Relaxed structures from a DFT study of interstitial Ti in BeO (P63mc)

They can include metastable forms and reference structures, such as a clean host or a free molecule. Learned potentials proposed many of the starting structures, and made any amorphous part.

A periodic cell (Be52O52Ti, net moment 2 μB), relaxed in DD-RSH-CAM with forces of up to 0.16 eV/Å left:
105
Lattice="6.7271 6.991 0 -2.6908 9.3213 0 4.0363 2.3303 8.741" pbc="T T T"
Be 0.042 4.727 1.264
O 4.023 3.899 1.648
O 5.372 6.231 1.643
O -1.341 8.523 1.641
O 6.731 8.547 1.639
O 4.035 8.576 1.64
O -0.022 10.896 1.637
O 2.692 10.887 1.63
O 4.027 13.221 1.641
O 2.697 6.229 1.659
O 1.34 8.546 1.651
O 1.304 3.947 1.852
O 0.018 6.166 1.911
O 5.445 10.931 1.873
Be 2.687 3.115 2.187
Be 4.04 5.448 2.177
Be -0.002 7.774 2.2
Be 2.692 7.789 2.177
Be 5.375 7.776 2.159
Be -1.337 10.082 2.163
Be 1.333 10.113 2.159
Be 4.02 10.115 2.208
Be 2.675 12.438 2.163
Be 4.028 14.775 2.169
Be 6.736 9.99 2.34
Be 1.474 5.527 2.393
Be 5.27 12.514 2.368
O 2.686 3.099 3.824
O 4.025 5.444 3.832
O -0.018 7.79 3.836
O 2.685 7.771 3.833
O 5.384 7.778 3.798
O 8.073 7.764 3.806
O 1.338 10.116 3.8
O 4.017 10.107 3.835
O 2.687 12.43 3.811
O 4.03 14.76 3.811
O 6.725 10.082 3.907
O 5.336 12.455 3.938
O 1.376 5.465 3.958
Be 4.029 3.861 4.33
Be 5.387 6.219 4.321
Be 1.315 8.573 4.327
Be 4.037 8.558 4.332
Be 1.357 3.872 4.398
Be 2.711 6.234 4.436
Be 6.743 8.531 4.361
Be -0.005 10.875 4.351
Be 2.676 10.879 4.361
Be 5.358 10.876 4.406
Be 3.993 13.227 4.411
Be 6.705 13.242 4.404
Be 5.368 15.544 4.361
O 4.024 3.823 5.935
O 5.399 6.218 5.932
O 1.278 8.585 5.927
O 4.052 8.562 5.941
O 6.768 8.555 5.952
O 9.405 8.55 5.994
O 2.684 10.86 6.005
O 5.374 10.88 6.034
O 8.063 10.855 6.008
O 3.995 13.217 6.035
O 6.678 13.233 6.015
O 5.362 15.549 6.003
O 2.683 6.221 6.093
Be 4.111 5.352 6.437
Be 5.431 7.785 6.409
Be 2.639 7.883 6.425
Be 2.68 3.103 6.534
Be 8.076 7.773 6.54
Be 1.32 10.117 6.534
Be 6.719 10.085 6.545
Be 2.677 12.4 6.549
Be 7.968 12.389 6.523
Be 6.7 14.781 6.537
Be 4.036 10.094 6.554
Be 5.339 12.438 6.565
Be 4.03 14.774 6.56
O 2.562 8.15 7.947
O 4.313 5.158 7.967
O 5.537 7.831 7.969
O 7.762 12.279 8.1
O 6.742 5.468 8.202
O 8.091 7.784 8.196
O 4.064 10.065 8.2
O 6.704 10.061 8.197
O 9.395 10.125 8.191
O 2.715 12.338 8.197
O 5.301 12.43 8.206
O 6.708 14.774 8.192
O 8.014 17.171 8.191
Be 5.24 6.325 8.504
Be 4.055 8.354 8.451
Ti 9.473 13.247 8.461
Be 4.097 3.796 8.684
Be 6.745 8.544 8.682
Be 9.396 8.585 8.722
Be 2.715 10.821 8.719
Be 7.997 10.846 8.711
Be 5.353 10.852 8.725
Be 3.996 13.227 8.717
Be 6.626 13.192 8.709
Be 5.359 15.549 8.722
Be 8.015 15.644 8.679

A periodic cell (Be52O52Ti, charge -1, net moment 3 μB), relaxed in DD-RSH-CAM with forces of up to 0.20 eV/Å left:
105
Lattice="6.7271 6.991 0 -2.6908 9.3213 0 4.0363 2.3303 8.741" pbc="T T T"
Be 0.084 4.675 1.274
O 5.372 6.225 1.641
O -1.335 8.512 1.645
O -0.02 10.894 1.648
O 2.692 10.886 1.629
O 4.027 13.22 1.644
O 4.021 3.896 1.655
O 2.695 6.227 1.658
O 1.338 8.546 1.651
O 6.753 8.511 1.705
O 4.025 8.561 1.676
O 0.025 6.16 1.883
O 5.442 10.966 1.931
O 1.313 3.949 1.954
Be 2.678 3.113 2.2
Be 4.039 5.448 2.168
Be 0.002 7.767 2.19
Be 2.693 7.789 2.171
Be 5.378 7.778 2.164
Be -1.334 10.071 2.172
Be 1.337 10.111 2.156
Be 4.039 10.113 2.197
Be 2.68 12.433 2.159
Be 4.03 14.773 2.161
Be 6.717 9.975 2.345
Be 1.476 5.524 2.403
Be 5.281 12.514 2.366
O 2.692 3.084 3.834
O 4.024 5.442 3.823
O -0.016 7.792 3.832
O 2.679 7.772 3.833
O 5.379 7.779 3.805
O 8.081 7.754 3.821
O 1.344 10.112 3.802
O 4.014 10.11 3.845
O 2.693 12.427 3.806
O 4.032 14.76 3.804
O 6.714 10.077 3.925
O 5.337 12.469 3.945
O 1.368 5.48 3.967
Be 4.029 3.85 4.319
Be 5.392 6.228 4.303
Be 1.32 8.568 4.332
Be 4.031 8.562 4.331
Be 1.353 3.871 4.39
Be 2.707 6.24 4.431
Be 6.746 8.531 4.364
Be -0.001 10.863 4.356
Be 2.679 10.878 4.368
Be 5.357 10.878 4.41
Be 3.991 13.23 4.413
Be 6.699 13.25 4.406
Be 5.37 15.542 4.362
O 4.018 3.811 5.904
O 5.414 6.24 5.893
O 1.284 8.575 5.935
O 4.042 8.567 5.94
O 9.408 8.53 5.986
O 6.773 8.564 5.953
O 2.68 10.865 6.013
O 5.369 10.887 6.041
O 8.063 10.864 5.999
O 3.983 13.223 6.038
O 6.664 13.246 6.003
O 5.359 15.546 6.003
O 2.687 6.223 6.067
Be 4.116 5.358 6.368
Be 5.428 7.803 6.392
Be 2.679 3.089 6.517
Be 8.073 7.771 6.538
Be 2.643 7.858 6.451
Be 1.325 10.107 6.542
Be 7.964 12.406 6.518
Be 6.696 14.783 6.541
Be 4.031 10.096 6.565
Be 6.73 10.102 6.566
Be 2.655 12.415 6.58
Be 5.331 12.445 6.572
Be 4.018 14.779 6.562
O 4.4 5.163 7.838
O 5.531 7.856 7.944
O 2.56 8.097 7.971
O 9.395 10.042 8.134
O 7.717 12.339 8.06
O 6.743 5.481 8.209
O 8.081 7.775 8.191
O 4.057 10.067 8.203
O 6.724 10.088 8.203
O 2.689 12.348 8.215
O 5.279 12.439 8.207
O 6.689 14.787 8.19
O 8.02 17.141 8.192
Be 5.225 6.337 8.438
Be 4.043 8.326 8.473
Ti 9.525 13.121 8.527
Be 3.965 3.913 8.694
Be 6.746 8.571 8.67
Be 9.4 8.563 8.707
Be 2.703 10.838 8.718
Be 5.365 10.855 8.718
Be 8.124 10.949 8.721
Be 3.965 13.226 8.721
Be 6.614 13.21 8.698
Be 5.35 15.554 8.726
Be 8.025 15.612 8.68

A periodic cell (Be52O52Ti, charge -2), relaxed in DD-RSH-CAM:
105
Lattice="6.7271 6.991 0 -2.6908 9.3213 0 4.0363 2.3303 8.741" pbc="T T T"
Be -0.002 5.797 0.089
Be 4.394 8.797 0.082
Be 0.16 4.125 1.461
Be 5.941 9.484 1.459
O 5.339 6.148 1.647
O -1.324 8.505 1.65
O 2.651 10.893 1.647
O 4.035 13.228 1.641
O 4.068 3.881 1.653
O 2.743 6.32 1.653
O 1.344 8.577 1.655
O 4.059 8.583 1.743
O -0.046 10.894 1.651
O 1.612 4.123 1.792
O 0.031 6.213 1.75
O 6.671 8.219 1.768
O 5.264 10.962 1.896
Be 2.704 3.125 2.208
Be 4.016 5.426 2.167
Be 0.01 7.786 2.171
Be 2.697 7.829 2.174
Be -1.357 10.058 2.211
Be 1.308 10.122 2.165
Be 2.697 12.442 2.162
Be 4.04 14.764 2.156
Be 1.485 5.586 2.291
Be 5.336 7.616 2.268
Be 3.942 10.153 2.288
Be 5.323 12.51 2.287
O 2.685 3.091 3.832
O 4.018 5.445 3.832
O -0.008 7.804 3.833
O 2.674 7.802 3.847
O 1.333 10.122 3.82
O 2.7 12.435 3.807
O 4.037 14.773 3.803
O 1.351 5.508 3.9
O 5.343 7.771 3.858
O 8.077 7.764 3.85
O 3.988 10.12 3.893
O 5.36 12.493 3.893
O 6.706 10.129 3.969
Be 4.02 3.849 4.303
Be 5.405 6.241 4.32
Be 6.729 8.61 4.349
Be 1.302 3.881 4.354
Be 2.679 6.26 4.389
Be 1.323 8.579 4.353
Be 4.021 8.573 4.386
Be -0.018 10.876 4.357
Be 2.668 10.894 4.394
Be 5.399 10.887 4.396
Be 4.014 13.233 4.385
Be 6.708 13.256 4.384
Be 5.373 15.557 4.367
O 4.02 3.822 5.881
O 5.442 6.267 5.887
O 2.689 6.253 6.028
O 9.396 8.535 5.983
O 1.308 8.586 5.977
O 4.039 8.583 5.998
O 6.743 8.567 5.997
O 2.662 10.89 6.02
O 5.357 10.926 6.039
O 8.072 10.902 6
O 3.992 13.238 6.019
O 6.679 13.257 5.998
O 5.37 15.549 6.01
Be 4.121 5.401 6.253
Be 2.66 3.095 6.487
Be 5.408 7.818 6.494
Be 8.053 7.786 6.542
Be 2.669 7.877 6.516
Be 7.982 12.433 6.516
Be 1.32 10.128 6.552
Be 4.036 10.132 6.608
Be 6.718 10.129 6.577
Be 2.659 12.436 6.557
Be 5.338 12.457 6.568
Be 4.023 14.787 6.553
Be 6.707 14.79 6.55
O 4.389 5.249 7.71
O 5.481 7.816 8.091
O 2.61 8.024 8.077
O 9.406 10.005 8.088
O 7.821 12.419 8.083
O 6.76 5.464 8.204
O 8.067 7.774 8.192
O 6.665 10.1 8.171
O 4.031 10.196 8.188
O 2.673 12.411 8.202
O 5.312 12.48 8.204
O 6.705 14.799 8.193
O 8.034 17.133 8.194
Ti 2.996 6.06 8.545
Be 3.973 3.885 8.623
Be 5.363 6.278 8.617
Be 9.392 8.544 8.703
Be 6.734 8.626 8.685
Be 2.715 10.873 8.722
Be 5.369 10.872 8.694
Be 3.981 13.228 8.731
Be 6.649 13.223 8.704
Be 5.369 15.557 8.735
Be 8.049 15.603 8.703

A periodic cell (Be52O52Ti, charge -3, net moment 1 μB), relaxed in DD-RSH-CAM with forces of up to 0.41 eV/Å left:
105
Lattice="6.7271 6.991 0 -2.6908 9.3213 0 4.0363 2.3303 8.741" pbc="T T T"
Be 1.376 3.827 0.015
Be 2.7 6.23 0.022
Be 5.371 6.277 0.04
Be -1.343 8.635 0.005
Be 0.071 10.909 0
Be 0.036 1.499 0.052
Be 1.281 13.31 0.07
Be 3.914 13.47 0.134
Be 4.054 8.413 0.176
O 4.167 9.888 0.245
Be 5.598 10.632 0.305
Be 5.313 12.398 1.63
O 1.349 3.863 1.679
O 3.969 3.931 1.718
O 2.649 6.205 1.672
O 5.385 6.223 1.7
O 6.742 8.51 1.722
O -1.346 8.574 1.662
O 1.36 8.588 1.651
O 0.004 10.894 1.67
O 2.659 10.955 1.733
O -0.005 6.247 1.751
O 4.028 8.337 1.834
O 3.925 13.317 1.776
Be 4.046 10.039 1.866
O 5.489 10.785 1.913
Be 2.684 3.127 2.221
Be 1.293 5.427 2.184
Be 4.027 5.455 2.205
Be 2.653 7.742 2.24
Be -0.014 7.785 2.176
Be -1.322 10.099 2.22
Be 1.37 10.151 2.199
Be 2.659 12.468 2.236
Be 5.396 7.729 2.286
Be 6.779 10.066 2.314
Be 4.035 14.792 2.264
O 1.335 5.423 3.803
O 4.061 5.452 3.816
O -0.026 7.824 3.788
O 1.324 10.14 3.835
O 2.682 3.13 3.876
O 2.659 7.786 3.853
O 5.413 7.773 3.914
O 8.091 7.79 3.87
O 4.005 10.098 3.929
O 6.773 10.085 3.921
O 5.279 12.42 3.87
O 2.646 12.46 3.889
O 4.041 14.803 3.892
Be 6.591 13.206 4.205
Be 2.7 6.217 4.278
Be 1.299 8.582 4.343
Be 5.338 10.916 4.315
Be 1.342 3.911 4.408
Be 4.028 3.909 4.406
Be 5.388 6.218 4.413
Be 4.05 8.598 4.364
Be 6.759 8.561 4.43
Be 0.006 10.901 4.408
Be 2.692 10.891 4.366
Be 4.03 13.202 4.368
Be 5.395 15.552 4.434
O 6.563 13.216 5.736
O 2.761 6.211 5.816
O 1.322 8.632 5.916
O 5.385 6.214 6.036
O 4.133 8.621 6.048
O 6.771 8.587 6.048
O 9.41 8.597 6.048
O 2.671 10.931 6.026
O 5.405 10.916 6.023
O 4.016 3.916 6.051
O 8.071 10.963 6.064
O 3.998 13.235 6.05
O 5.36 15.587 6.054
Be 8.015 12.64 6.245
Be 2.74 7.82 6.364
Be 5.47 7.745 6.543
Be 4.052 10.233 6.518
Be 5.39 12.479 6.478
Be 2.677 3.166 6.6
Be 4.001 5.497 6.596
Be 8.095 7.785 6.6
Be 1.355 10.118 6.58
Be 6.735 10.163 6.577
Be 2.677 12.475 6.579
Be 4.066 14.779 6.58
Be 6.906 14.68 6.699
O 7.811 13.573 7.401
O 5.598 7.642 8.148
O 4.064 10.394 8.139
Be 8.887 14.349 8.088
O 6.754 5.437 8.235
O 6.718 10.111 8.239
O 2.724 12.476 8.235
O 5.479 12.519 8.183
O 8.038 17.289 8.23
O 4.14 5.288 8.26
O 8.073 7.873 8.254
O 9.417 10.109 8.251
Ti 3.795 8.438 8.391
O 6.615 15.079 8.356
Be 5.426 10.993 8.735
Be 6.922 13.259 8.664

A periodic cell (Be52O52Ti, charge -2, net moment 2 μB), relaxed in DD-RSH-CAM with forces of up to 0.10 eV/Å left:
105
Lattice="6.7271 6.991 0 -2.6908 9.3213 0 4.0363 2.3303 8.741" pbc="T T T"
Be 4.318 8.734 0.003
Be 0.125 4.297 1.425
Be 5.821 9.467 1.425
O 4.032 13.223 1.647
O 4.058 3.887 1.661
O 0.026 6.147 1.744
O 5.358 6.167 1.652
O 2.748 6.305 1.662
O -1.321 8.5 1.657
O 1.357 8.561 1.66
O 4.107 8.608 1.738
O -0.039 10.889 1.659
O 2.658 10.892 1.651
O 6.69 8.308 1.819
O 1.541 4.08 1.861
O 5.304 10.946 1.912
Be 2.68 3.122 2.212
Be 4.031 5.429 2.172
Be 0.013 7.769 2.175
Be 2.718 7.824 2.181
Be -1.358 10.078 2.213
Be 1.31 10.12 2.167
Be 2.684 12.445 2.168
Be 4.045 14.762 2.164
Be 1.509 5.551 2.321
Be 5.382 7.627 2.284
Be 3.946 10.171 2.299
Be 5.299 12.498 2.309
O 2.693 3.08 3.839
O 4.024 5.444 3.834
O -0.004 7.793 3.823
O 2.687 7.799 3.845
O 1.342 10.115 3.817
O 2.703 12.431 3.81
O 4.04 14.768 3.807
O 1.361 5.515 3.919
O 5.353 7.768 3.865
O 8.087 7.756 3.856
O 3.992 10.124 3.897
O 5.356 12.489 3.903
O 6.702 10.13 4.005
Be 4.022 3.845 4.305
Be 1.304 3.872 4.347
Be 5.408 6.237 4.326
Be 1.327 8.574 4.348
Be 2.693 6.257 4.409
Be 4.034 8.574 4.381
Be 6.741 8.612 4.35
Be -0.01 10.868 4.359
Be 2.671 10.892 4.404
Be 5.405 10.883 4.413
Be 4.011 13.233 4.4
Be 6.709 13.253 4.39
Be 5.377 15.553 4.372
O 4.021 3.811 5.875
O 5.447 6.27 5.886
O 9.406 8.523 5.979
O 1.307 8.581 5.966
O 4.052 8.588 5.986
O 6.761 8.565 5.999
O 2.672 10.881 6.032
O 8.078 10.895 5.993
O 3.992 13.233 6.028
O 6.672 13.254 5.996
O 5.373 15.544 6.013
O 2.693 6.254 6.052
O 5.358 10.921 6.063
Be 4.142 5.383 6.284
Be 2.667 3.086 6.468
Be 5.425 7.817 6.474
Be 8.064 7.778 6.543
Be 2.678 7.894 6.502
Be 7.969 12.414 6.507
Be 6.707 14.786 6.55
Be 1.324 10.122 6.554
Be 4.043 10.123 6.612
Be 6.735 10.123 6.571
Be 2.658 12.435 6.579
Be 5.334 12.455 6.581
Be 4.021 14.784 6.573
O 4.453 5.2 7.713
O 2.609 8.101 8.048
O 5.499 7.841 8.061
O 9.401 9.989 8.058
O 7.751 12.38 8.057
O 6.775 5.466 8.213
O 8.079 7.768 8.197
O 4.056 10.14 8.219
O 6.712 10.1 8.194
O 2.681 12.376 8.212
O 5.293 12.467 8.217
O 6.713 14.792 8.198
O 8.03 17.14 8.198
Ti 2.87 6.135 8.447
Be 3.918 3.966 8.54
Be 5.257 6.285 8.528
Be 4.054 8.261 8.731
Be 9.4 8.55 8.698
Be 6.753 8.606 8.683
Be 2.715 10.867 8.731
Be 5.388 10.87 8.705
Be 3.962 13.23 8.734
Be 6.627 13.216 8.705
Be 5.364 15.553 8.739
Be 8.042 15.62 8.703

A periodic cell (Be52O52Ti, charge -4), relaxed in DD-RSH-CAM with forces of up to 0.13 eV/Å left:
105
Lattice="6.7271 6.991 0 -2.6908 9.3213 0 4.0363 2.3303 8.741" pbc="T T T"
Be 0.056 1.495 0.037
Be 5.401 6.268 0.033
Be 1.429 3.826 0.075
Be 2.749 6.234 0.063
Be 1.303 13.305 0.067
Be 3.962 13.438 0.1
Be 4.079 8.416 0.19
O 4.191 9.889 0.288
Be 5.608 10.626 0.351
Be 5.344 12.432 1.538
O 1.366 8.582 1.639
O 1.375 3.85 1.714
O 3.983 3.926 1.717
O 0.03 6.231 1.713
O 2.684 6.205 1.704
O 5.405 6.214 1.7
O 6.746 8.504 1.731
O -1.34 8.566 1.661
O 0.005 10.882 1.668
O 2.652 10.954 1.723
O 4.044 8.326 1.844
O 3.943 13.305 1.754
Be 4.059 10.055 1.929
O 5.513 10.814 1.924
Be -0.01 7.76 2.144
Be 2.701 3.114 2.237
Be 1.305 5.425 2.173
Be 4.049 5.446 2.224
Be 2.663 7.741 2.237
Be -1.323 10.091 2.222
Be 1.366 10.144 2.189
Be 2.67 12.467 2.228
Be 5.408 7.716 2.295
Be 6.791 10.064 2.325
Be 4.042 14.777 2.262
O 1.324 5.416 3.793
O 4.061 5.445 3.828
O -0.04 7.817 3.765
O 2.648 7.797 3.834
O 1.319 10.136 3.824
O 2.674 3.113 3.869
O 5.404 7.77 3.917
O 8.076 7.779 3.875
O 4.006 10.113 3.85
O 6.766 10.077 3.929
O 5.27 12.427 3.87
O 2.652 12.457 3.867
O 4.025 14.8 3.898
Be 6.579 13.207 4.189
Be 2.696 6.209 4.257
Be 1.279 8.576 4.319
Be 4.045 8.618 4.342
Be 2.69 10.897 4.348
Be 5.34 10.928 4.297
Be 1.344 3.903 4.405
Be -0.008 10.893 4.412
Be 4.021 13.203 4.373
Be 5.377 15.544 4.441
Be 4.027 3.888 4.454
Be 5.36 6.22 4.463
Be 6.737 8.552 4.456
O 6.543 13.235 5.718
O 2.695 6.24 5.769
O 1.28 8.629 5.891
O 4.007 3.768 6.012
O 9.384 8.565 6.043
O 4.082 8.707 5.964
O 2.674 10.912 5.998
O 5.405 10.927 6.005
O 3.978 13.24 6.05
O 5.363 6.261 6.077
O 6.745 8.595 6.073
O 8.064 10.958 6.053
O 5.327 15.582 6.058
Be 8 12.63 6.208
Be 2.702 7.884 6.303
Be 4.046 10.242 6.485
Be 5.374 12.486 6.46
Be 2.701 3.164 6.583
Be 8.075 7.781 6.606
Be 1.341 10.118 6.556
Be 6.737 10.161 6.576
Be 2.639 12.473 6.56
Be 4.016 14.787 6.593
Be 5.412 7.739 6.652
Be 6.896 14.651 6.694
Be 3.834 6.156 6.936
O 7.783 13.514 7.397
Be 8.9 14.27 8.017
O 4.087 10.36 8.108
O 6.746 10.117 8.248
O 2.733 12.447 8.236
O 5.48 12.502 8.176
O 8.058 17.264 8.207
O 4.171 5.304 8.341
O 6.772 5.415 8.252
O 5.694 7.637 8.251
O 8.11 7.872 8.264
Ti 3.8 8.375 8.289
O 9.435 10.107 8.258
O 6.633 15.063 8.345
Be 2.721 10.913 8.737
Be 5.432 10.971 8.72
Be 4.107 13.214 8.733
Be 6.926 13.234 8.677

A periodic cell (Be52O52Ti, charge -4, net moment 2 μB), relaxed in DD-RSH-CAM with forces of up to 0.22 eV/Å left:
105
Lattice="6.7271 6.991 0 -2.6908 9.3213 0 4.0363 2.3303 8.741" pbc="T T T"
Be 0.052 1.486 0.039
Be 1.405 3.847 0.041
Be 2.726 6.239 0.026
Be 5.392 6.269 0.036
Be 1.294 13.305 0.056
Be 3.944 13.431 0.084
Be 4.072 8.406 0.184
O 4.177 9.877 0.285
Be 5.592 10.622 0.354
O 1.364 8.585 1.647
Be 5.317 12.396 1.629
O 1.365 3.86 1.696
O 3.977 3.925 1.709
O 2.662 6.201 1.681
O 5.396 6.212 1.701
O 6.745 8.502 1.731
O -1.344 8.568 1.663
O 0.006 10.884 1.666
O 2.657 10.953 1.727
O 0.004 6.24 1.755
O 4.038 8.316 1.845
O 3.933 13.304 1.757
Be 4.049 10.034 1.913
O 5.497 10.789 1.938
Be 2.693 3.119 2.224
Be 1.295 5.427 2.181
Be 4.036 5.445 2.211
Be 2.655 7.737 2.234
Be -0.016 7.774 2.161
Be -1.322 10.091 2.217
Be 1.369 10.146 2.191
Be 2.662 12.466 2.23
Be 5.407 7.713 2.292
Be 6.79 10.061 2.319
Be 4.037 14.778 2.258
O 1.325 5.417 3.799
O 4.055 5.445 3.818
O -0.041 7.825 3.777
O 2.655 7.795 3.836
O 1.323 10.138 3.825
O 2.674 3.115 3.862
O 5.414 7.768 3.913
O 8.085 7.783 3.866
O 4.006 10.101 3.878
O 6.774 10.079 3.923
O 5.269 12.422 3.864
O 2.651 12.453 3.872
O 4.02 14.797 3.897
Be 6.58 13.211 4.191
Be 2.696 6.211 4.257
Be 1.284 8.578 4.32
Be 5.338 10.92 4.307
Be 1.348 3.903 4.405
Be 4.026 3.887 4.449
Be 4.06 8.607 4.352
Be 6.757 8.557 4.435
Be 0.002 10.894 4.412
Be 2.695 10.89 4.362
Be 4.019 13.201 4.375
Be 5.372 15.549 4.44
Be 5.354 6.215 4.456
O 6.545 13.234 5.723
O 2.699 6.239 5.768
O 1.288 8.626 5.888
O 4.011 3.773 6.011
O 6.777 8.606 6.048
O 9.399 8.564 6.042
O 4.14 8.659 5.991
O 2.685 10.9 6.012
O 5.41 10.923 6.009
O 3.979 13.24 6.048
O 5.31 15.595 6.049
O 5.343 6.271 6.074
O 8.074 10.963 6.052
Be 8.003 12.632 6.213
Be 2.704 7.893 6.315
Be 4.058 10.228 6.527
Be 5.376 12.487 6.471
Be 2.707 3.161 6.584
Be 5.487 7.779 6.563
Be 8.095 7.781 6.6
Be 1.355 10.109 6.571
Be 6.747 10.174 6.572
Be 2.642 12.471 6.563
Be 4.011 14.791 6.588
Be 6.916 14.643 6.706
Be 3.809 6.112 6.938
O 7.804 13.518 7.4
Be 8.933 14.287 8.031
O 4.097 10.402 8.132
O 6.76 5.424 8.244
O 5.687 7.646 8.158
O 6.745 10.123 8.237
O 2.73 12.455 8.235
O 5.488 12.518 8.178
O 8.047 17.274 8.22
O 4.156 5.285 8.335
O 8.103 7.873 8.258
O 9.43 10.105 8.257
O 6.621 15.064 8.327
Ti 3.797 8.384 8.387
Be 2.723 10.926 8.728
Be 5.431 10.98 8.723
Be 4.105 13.223 8.73
Be 6.937 13.235 8.671

A periodic cell (Be52O52Ti, charge -1, net moment 1 μB), relaxed in DD-RSH-CAM with forces of up to 0.13 eV/Å left:
105
Lattice="6.7271 6.991 0 -2.6908 9.3213 0 4.0363 2.3303 8.741" pbc="T T T"
Be 0.166 4.587 1.279
O 4.031 3.902 1.649
O 5.362 6.214 1.636
O -1.325 8.506 1.645
O 1.338 8.553 1.649
O 4.037 8.586 1.642
O -0.029 10.899 1.647
O 2.664 10.89 1.631
O 4.021 13.237 1.639
O 2.71 6.265 1.655
O 6.732 8.415 1.687
O 0.035 6.171 1.864
O 1.418 4.046 2.02
O 5.328 10.991 1.964
Be 2.686 3.134 2.213
Be 4.032 5.45 2.168
Be 5.363 7.746 2.169
Be 0.007 7.761 2.199
Be 2.698 7.808 2.172
Be 6.657 9.926 2.179
Be -1.334 10.055 2.183
Be 1.323 10.118 2.164
Be 3.998 10.139 2.23
Be 2.681 12.441 2.155
Be 4.03 14.776 2.16
Be 5.287 12.52 2.345
Be 1.488 5.566 2.416
O 2.7 3.073 3.843
O 4.017 5.442 3.824
O -0.016 7.8 3.845
O 2.679 7.784 3.831
O 5.365 7.779 3.803
O 8.079 7.755 3.825
O 1.335 10.114 3.813
O 2.7 12.428 3.801
O 4.032 14.767 3.804
O 3.994 10.103 3.861
O 6.706 10.07 3.858
O 5.349 12.483 3.942
O 1.361 5.512 3.987
Be 4.029 3.842 4.308
Be 1.339 3.874 4.337
Be 5.389 6.229 4.301
Be 6.738 8.545 4.341
Be 1.319 8.574 4.342
Be 4.024 8.563 4.345
Be 2.699 6.253 4.431
Be -0.006 10.869 4.367
Be 2.673 10.881 4.373
Be 5.365 10.878 4.374
Be 4.001 13.231 4.402
Be 6.703 13.257 4.418
Be 5.368 15.546 4.367
O 4.02 3.797 5.885
O 5.414 6.237 5.892
O 6.762 8.566 5.944
O 9.402 8.544 6.008
O 1.29 8.581 5.951
O 4.038 8.562 5.952
O 2.68 10.867 6.015
O 5.371 10.886 6.025
O 8.059 10.867 5.984
O 3.99 13.222 6.031
O 6.676 13.243 6.029
O 5.359 15.547 6.011
O 2.686 6.23 6.062
Be 4.098 5.356 6.321
Be 5.421 7.799 6.408
Be 2.676 3.113 6.514
Be 8.066 7.777 6.537
Be 2.647 7.857 6.471
Be 1.324 10.117 6.545
Be 6.721 10.1 6.53
Be 7.986 12.406 6.523
Be 4.035 10.093 6.567
Be 2.665 12.415 6.554
Be 5.339 12.441 6.563
Be 4.017 14.776 6.555
Be 6.7 14.784 6.551
O 4.333 5.134 7.777
O 5.526 7.834 7.963
O 2.569 8.076 8.001
O 7.793 12.312 8.101
O 6.73 5.469 8.204
O 8.085 7.791 8.19
O 4.057 10.081 8.198
O 6.704 10.078 8.187
O 9.397 10.137 8.18
O 2.71 12.351 8.207
O 5.302 12.438 8.204
O 6.694 14.781 8.196
O 8.021 17.159 8.192
Be 5.205 6.262 8.448
Be 4.044 8.28 8.547
Ti 9.578 13.146 8.599
Be 4.099 3.863 8.686
Be 6.731 8.553 8.678
Be 9.401 8.59 8.717
Be 2.719 10.828 8.723
Be 5.347 10.859 8.719
Be 8.003 10.869 8.707
Be 3.991 13.23 8.728
Be 6.639 13.197 8.705
Be 5.348 15.556 8.73
Be 8.024 15.622 8.692

A periodic cell (Be52O52Ti, charge +3, net moment 1 μB), relaxed in HSE06 with forces of up to 0.37 eV/Å left:
105
Lattice="6.7271 6.991 0 -2.6908 9.3213 0 4.0363 2.3303 8.741" pbc="T T T"
Be -1.356 8.517 -0.001
Be 1.36 13.23 0.016
O 1.284 3.904 1.591
O 0 6.224 1.615
O 2.663 6.242 1.604
O 5.388 6.244 1.608
O -1.368 8.528 1.632
O 1.321 8.557 1.619
O 4.018 8.55 1.607
O 6.716 8.561 1.613
O -0.04 10.836 1.591
O 2.666 10.86 1.608
O 5.343 10.884 1.617
O 4.044 13.215 1.613
O 4.002 3.885 1.797
Be 2.515 3.023 2.018
Be 1.33 5.455 2.14
Be 4.02 5.577 2.082
Be 2.661 7.803 2.144
Be 5.37 7.819 2.124
Be 1.317 10.093 2.143
Be 4.017 10.088 2.147
Be 6.667 10.108 2.15
Be 2.781 12.368 2.087
Be 5.41 12.426 2.124
Be 4.027 14.76 2.119
Be -0.009 7.77 2.155
Be -1.389 10.065 2.153
O 2.327 2.91 3.705
O 1.381 5.424 3.807
O 4.059 5.681 3.762
O 7.996 7.688 3.813
O -0.013 7.768 3.815
O 2.655 7.822 3.803
O 5.376 7.843 3.784
O 1.302 10.145 3.81
O 4.013 10.089 3.801
O 6.635 10.102 3.803
O 2.886 12.351 3.767
O 5.454 12.419 3.789
O 3.99 14.73 3.839
Ti 3.844 3.802 3.934
Be 5.418 6.378 4.216
Be 4.183 13.162 4.217
Be 2.641 6.32 4.348
Be 1.319 8.565 4.343
Be 4.013 8.57 4.334
Be 6.707 8.569 4.339
Be 5.34 10.864 4.337
Be 7.895 10.885 4.349
Be 6.757 13.219 4.341
Be -0.111 10.743 4.354
Be 2.706 10.804 4.352
Be 5.378 15.508 4.358
Be 5.448 4.71 5.598
O 4.151 3.97 5.983
O 2.655 6.248 5.99
O 5.403 6.172 5.997
O 4.034 8.537 5.987
O 1.331 8.561 5.997
O 6.719 8.551 5.997
O 9.404 8.57 5.99
O 2.679 10.852 5.994
O 5.355 10.891 5.989
O 8.061 10.889 5.979
O 6.709 13.218 5.995
O 3.995 13.258 6.002
O 5.409 15.561 6.024
Be 2.671 7.81 6.54
Be 5.376 7.84 6.545
Be 1.324 10.087 6.54
Be 4.039 10.079 6.543
Be 6.697 10.108 6.535
Be 5.424 12.404 6.547
Be 8.039 12.446 6.538
Be 3.881 5.551 6.645
Be 8.065 7.797 6.556
Be 9.316 10.069 6.566
Be 6.752 14.767 6.552
Be 2.692 12.26 6.651
Be 4.21 14.869 6.704
O 4.007 5.456 8.193
O 2.679 7.778 8.176
O 5.369 7.775 8.157
O 8.065 7.772 8.212
O 4.023 10.101 8.177
O 6.712 10.11 8.166
O 9.408 10.116 8.158
O 2.674 12.416 8.198
O 5.364 12.434 8.16
O 8.054 12.439 8.168
O 6.708 14.773 8.215
O 8.06 17.098 8.175
O 6.734 5.457 8.255
Be 4.016 3.893 8.728
Be 5.338 6.254 8.718
Be 4.022 8.556 8.713
Be 6.703 8.57 8.704
Be 9.424 8.561 8.705
Be 5.364 10.875 8.715
Be 8.044 10.893 8.71
Be 4.031 13.171 8.719
Be 6.711 13.2 8.707
Be 9.371 13.228 8.734
Be 8.076 15.548 8.704
